Simulation summary

* UCsO3Cl (P2_1/m): DFT (PBE) volume 24.2 Å³/atom; vs experiment: volume 22.59 Å³/atom (296 K, diffraction)
* MnNbB4 (Pbam): DFT (r2SCAN) volume 8.5 Å³/atom
* AsI3 (R-3): HSE06+D3 volume 35.7 Å³/atom; vs experiment: volume 40.19 Å³/atom (diffraction)
* double perovskite RuLa2NaO6: DFT (r2SCAN) volume 13.3 Å³/atom; vs experiment: volume 13.24 Å³/atom (diffraction)
* CoO2H (Pmn2_1), without spin polarization: r²SCAN+U volume 6.8 Å³/atom; vs experiment: CoO2H (P63/mmc): volume 7.77 Å³/atom (diffraction)
* Mg3LuRbSe5 (P3m1): r²SCAN+rVV10 volume 27.4 Å³/atom
* W2TiO6 (P4_2/mnm): DFT (r2SCAN) volume 10.9 Å³/atom
* Li2FeO3 (Fddd): r²SCAN+U volume 8.5 Å³/atom